Simulation summary

Task: estimate the DFT (r2SCAN) result for a (100)-oriented surface of pyrite-type tin dioxide (O termination above Sn, from the bulk band edges).
Answer: ionization potential 8.3 eV
In the lab, SnO2 (rutile, P42/mnm) shows an ionisation energy of 8.5 eV.

Q: What does hybrid DFT (HSE06) give for the (100) surface of Tl4S3 in P21/c (ending in S over 2 Tl, from the bulk band edges)?
A: The ionization potential is 4.5 eV.

Task: estimate the hybrid DFT (HSE06) result for a (100)-oriented surface of ordered BeTe0.6Se0.4 in I-4m2 (Be5Te3Se2 termination above Be5Te3Se2, from the bulk band edges).
Answer: ionization potential 5.7 eV

Task: estimate the hybrid DFT (HSE06) result for a (010)-oriented surface of rubidium phosphate (Rb3PO4) in Pnma (Rb termination above O, from the bulk band edges).
Answer: ionization potential 4.5 eV